Compound  Space group  Case  Functional  Remark  Result  measured
rutile-type NiF2  -  -  DFT (PBE)  in its own antiferromagnetic order  net magnetic moment 0.0 μB per atom  -
thenardite (Na2SO4)  Fddd  -  r2SCANh  -  formation energy -2.0 eV per atom  formation enthalpy -1384.5 kJ/mol (298 K)
Bi7O5F11  C2  -  DFT (PBEsol)  -  volume 15 Å³ per atom  volume 14.85 Å³/atom (293 K, diffraction)
KIO4  I41/a  -  DFT (PBEsol)  -  formation energy -0.7 eV per atom  formation enthalpy -467.2 kJ/mol (298 K)
chalcopyrite AlCuSe2  I-42d  -  LAK  -  lattice constant a 5.689 Å; lattice constant c 11.147 Å  a = 5.617, c = 10.922 Å (diffraction)
Fe-Mn-Ga compound Fe2MnGa  Fm-3m  -  DFT (PBEsol)  -  formation energy -0.1 eV per atom  -
ulexite (NaCaB5O6(OH)6·5H2O)  -  -  r2SCAN meta-GGA  -  elastic constant C44 18.3 GPa; elastic constant C66 13.5 GPa  -
Heusler SnMnNi2  Fm-3m  -  vdW-DF2  -  volume 15 Å³ per atom  volume 13.91 Å³/atom (diffraction)
bismuthinite (Bi2S3)  Pnma  -  r2SCAN+D4, Reuss's bound, as under hydrostatic pressure  -  bulk modulus 31 GPa  bulk modulus 36.6 GPa
T′-CuNd2O4  I4/mmm  -  MS2  -  formation energy -2.7 eV per atom  -
rock salt LiI  -  r2SCAN-D4 optimized structure  r2SCAN meta-GGA  of the electrons alone, at long wavelengths  refractive index 1.96; birefringence 0.000  refractive index 1.96 (NaCl type, single crystal, at 470 nm)
Cr2SiO4  Fddd  -  optB86b-vdW  -  lattice constant a 5.728 Å; lattice constant b 9.569 Å; lattice constant c 11.046 Å  a = 5.701, b = 9.585, c = 11.165 Å (diffraction, on the paper's own axes)
Cs3Nb2AsSe11  Cc  on the r2SCAN+rVV10 structure  DD-r2SCANH with spin-orbit coupling  -  computed least direct gap 2.38 eV  -
antifluorite Li2Te  Fm-3m  -  rVV10  -  volume 23 Å³ per atom  volume 22.93 Å³/atom (diffraction)
Cr3B4  Immm  -  PET-OMat (a learned potential that was trained on PBE), at its own relaxed structure and not DFT's  -  formation energy -0.5 eV per atom  formation enthalpy -281.2 kJ/mol (orthorhombic, 298 K)
fluorite-type SrCl2  -  -  SCAN  -  TO phonon at Γ 151 cm⁻¹  zone-centre TO phonon 147 cm⁻¹ (fluorite)
aluminum antimonide AlSb  -  -  optB86b-vdW  -  isotropic shear modulus 29.3 GPa; isotropic Young's modulus 74.1 GPa; isotropic Poisson's ratio 0.265; elastic constant C11 79.5 GPa; elastic constant C12 39.2 GPa; elastic constant C13 39.2 GPa  shear modulus 32.5 GPa (isotropic average), Young's modulus 83 GPa (polycrystal, 298 K), Poisson's ratio 0.26 (polycrystal, 298 K), C11 89.4 GPa (ZnS type, single crystal, adiabatic), C12 43.41 GPa (zinc blende, 300 K)
calcite-type GaBO3  -  -  PBE+D3  -  formation energy -2.2 eV per atom  -
C15 Al2Y  -  -  revPBE+D3  -  formation energy -0.6 eV per atom  formation enthalpy -160 kJ/mol (give or take 0.026, at 298 K, by high-temperature Calvet calorimetry)
rock-salt RbBr  Fm-3m  on the r2SCAN+rVV10 structure  r2SCAN+rVV10 with independent particles and G0W0's gap, where absorption reaches 1 per μm  -  computed optical gap 7.41 eV  band gap 7.4 eV (rocksalt)
theta-Al2Cu  -  -  r2SCAN+D4  -  formation energy -0.2 eV per atom  formation enthalpy -40.2 kJ/mol, or -0.139 eV/atom (θ)
rutile CrO2  -  -  LAK  -  spin moment of Cr 1.91 μB  -
cubic HgTe  F-43m  -  vdW-DF2  -  bulk modulus 26 GPa  bulk modulus 43.7 GPa (single crystal, 290 K, from measured single-crystal stiffnesses)
silver indium telluride AgInTe2  I-42d  -  optB88-vdW  -  lattice constant a 6.551 Å; lattice constant c 12.944 Å  a = 6.42, c = 12.59 Å (chalcopyrite, 298 K)
aluminum nitride AlN  -  -  vdW-DF2  -  elastic constant C33 368 GPa; elastic constant C44 117 GPa; elastic constant C66 133 GPa  C33 388.5 GPa (single crystal, ultrasonic pulse-echo), C44 118 GPa, C66 135 GPa (wurtzite, 300 K, obtained as (C11-C12)/2)
lithium oxide Li2O  Fm-3m  r2SCAN-optimized structure  LC-ωPBE  -  computed band gap 11.9 eV  band gap 8.0 eV
ZnNa2Ge2S6  Cc  -  DFT-LDA  -  volume 22 Å³ per atom  volume 22.68 Å³/atom (293 K, diffraction)
FeSi-type OsSi  -  -  r2SCAN-L  -  computed band gap 0.5 eV  band gap 0.34 eV (direct)
palladium silicide Pd3Si  Pnma  -  r2SCAN+D4  -  volume 14 Å³ per atom  -
trigonal Mg3Sb2  -  -  r2SCAN0  -  computed least direct gap 2.75 eV  -
zircon-type ZrSiO4  -  r2SCAN-optimized structure  QSGW  -  computed band gap 8.7 eV  band gap 6.5 eV (body-centred tetragonal, approximate experimental value)
Nb2CAs MAX phase  -  -  optB86b-vdW  the same as without the splitting, since it is a metal in optB86b-vdW  highest phonon at Γ with LO-TO splitting 615 cm⁻¹  -